## blue gold (AuIn2), biaxial ε∥ = -1%, (001) plane
LDA+SOC results
density of states within about 0.2 eV of the Fermi level: 0.348 states/eV per atom
mean Fermi velocity: 10.95 10⁵ m/s

## HfWC (P3m1, #156)
WC results
density of states within about 0.2 eV of the Fermi level: 0.355 states/eV per atom
mean Fermi velocity: 2.270 10⁵ m/s

## TiAgIn2 (P3m1, #156)
r²SCAN results
density of states within about 0.2 eV of the Fermi level: 0.683 states/eV per atom
mean Fermi velocity: 2.865 10⁵ m/s
Drude plasma energy (mean over directions): 3.037 eV
Drude plasma energy (in the basal plane): 3.542 eV
Drude plasma energy (along c): 1.605 eV
resistivity times mean free path, ρλ (mean over directions): 22.24 10⁻¹⁶ Ω m²

## Ni3SnIn2 (P-6m2)
GGA-PBE results
density of states within about 0.2 eV of the Fermi level: 0.511 states/eV per atom

## SrCd2Ge2 (I4/mmm, #139)
GGA-PBEsol results
density of states within about 0.2 eV of the Fermi level: 0.408 states/eV per atom

## rocksalt zirconium monocarbide (Fm-3m, #225), biaxial ε∥ = +1.5%, (001) plane
GGA-PBEsol results
density of states within about 0.2 eV of the Fermi level: 0.153 states/eV per atom
mean Fermi velocity: 5.464 10⁵ m/s
Drude plasma energy (mean over directions): 3.203 eV
Drude plasma energy (in the basal plane): 3.222 eV
resistivity times mean free path, ρλ (mean over directions): 30.54 10⁻¹⁶ Ω m²
resistivity times mean free path, ρλ (in the basal plane): 29.58 10⁻¹⁶ Ω m²

## rock-salt HfN (Fm-3m), at 10 GPa
GGA-PBEsol results
density of states within about 0.2 eV of the Fermi level: 0.289 states/eV per atom
mean Fermi velocity: 11.38 10⁵ m/s
Drude plasma energy (mean over directions): 9.548 eV
resistivity times mean free path, ρλ (mean over directions): 6.361 10⁻¹⁶ Ω m²
experimental value: HfN (Fm-3m): plasma energy = 8.01 eV (film, 295 K, Drude-Lorentz fit to published optical spectra)

## AgAl4 (I4/mmm)
WC results
density of states within about 0.2 eV of the Fermi level: 0.331 states/eV per atom

## TaMo2 (I4/mmm), on the lattice of WMo2
r²SCAN results
density of states within about 0.2 eV of the Fermi level: 0.394 states/eV per atom
mean Fermi velocity: 8.465 10⁵ m/s

## ScAuGe (P63mc, #186), at 10 gigapascals
r²SCAN results
remark: doubtful
density of states within about 0.2 eV of the Fermi level: 0.145 states/eV per atom

## ZrHfCN (P4/mmm), on the lattice of TiHfCN
r²SCAN results
density of states within about 0.2 eV of the Fermi level: 0.204 states/eV per atom
mean Fermi velocity: 9.485 10⁵ m/s
Drude plasma energy (mean over directions): 6.788 eV
Drude plasma energy (in the basal plane): 6.679 eV
Drude plasma energy (along c): 7.002 eV
resistivity times mean free path, ρλ (mean over directions): 10.62 10⁻¹⁶ Ω m²

## CaCo2Ge2 (I4/mmm)
SCAN results
density of states within about 0.2 eV of the Fermi level: 0.345 states/eV per atom

## Au (gold)
vdW-DF-cx results
density of states within about 0.2 eV of the Fermi level: 0.278 states/eV per atom
mean Fermi velocity: 13.80 10⁵ m/s

## SrPt2 (Fd-3m, #227)
GGA-PBEsol results
density of states within about 0.2 eV of the Fermi level: 0.682 states/eV per atom
Drude plasma energy (mean over directions): 4.563 eV
resistivity times mean free path, ρλ (mean over directions): 11.63 10⁻¹⁶ Ω m²

## 4H-elemental silver (P63/mmc, #194), at 5 gigapascals
SCC-DFTB (tight binding) results
density of states within about 0.2 eV of the Fermi level: 0.335 states/eV per atom
mean Fermi velocity: 11.45 10⁵ m/s

## CaAl2Si2 (P-3m1), on the lattice of SrAl2Si2
GGA-PBEsol results
density of states within about 0.2 eV of the Fermi level: 0.127 states/eV per atom

## AlI (aluminum(I) iodide) (P63/mmc, #194)
WC results
density of states within about 0.2 eV of the Fermi level: 0.162 states/eV per atom
mean Fermi velocity: 5.570 10⁵ m/s

## In2BAsSb2 (I-4m2, #119)
GGA-PBEsol results
density of states within about 0.2 eV of the Fermi level: 0.120 states/eV per atom
shear modulus (Hill average): 25.79 GPa
Young's modulus (Hill average): 67.65 GPa
elastic constant C11: 87.85 GPa
elastic constant C12: 42.06 GPa
elastic constant C13: 45.42 GPa

## cubic tantalum monocarbide
TPSS results
density of states within about 0.2 eV of the Fermi level: 0.315 states/eV per atom
mean Fermi velocity: 9.592 10⁵ m/s

## Ca3SnN (Pm-3m, #221)
PW91 results
density of states within about 0.2 eV of the Fermi level: 0.723 states/eV per atom

## TaMoN (P3m1), on the lattice of HfMoN
WC results
density of states within about 0.2 eV of the Fermi level: 0.668 states/eV per atom
mean Fermi velocity: 5.105 10⁵ m/s

## W3Nb2 (R-3m, #166)
optB86b-vdW results
density of states within about 0.2 eV of the Fermi level: 0.468 states/eV per atom

## Ti (Fm-3m), at 4 GPa
GGA-PBE results
density of states within about 0.2 eV of the Fermi level: 1.657 states/eV per atom
mean Fermi velocity: 3.527 10⁵ m/s
Drude plasma energy (mean over directions): 5.985 eV
resistivity times mean free path, ρλ (mean over directions): 5.288 10⁻¹⁶ Ω m²
experimental value: Ti (P63/mmc) at ambient pressure: plasma energy = 2.52 eV (Drude fit by eye to infrared optical constants)

## Ag2CuRu (P3m1)
LDA results
density of states within about 0.2 eV of the Fermi level: 0.812 states/eV per atom
mean Fermi velocity: 4.033 10⁵ m/s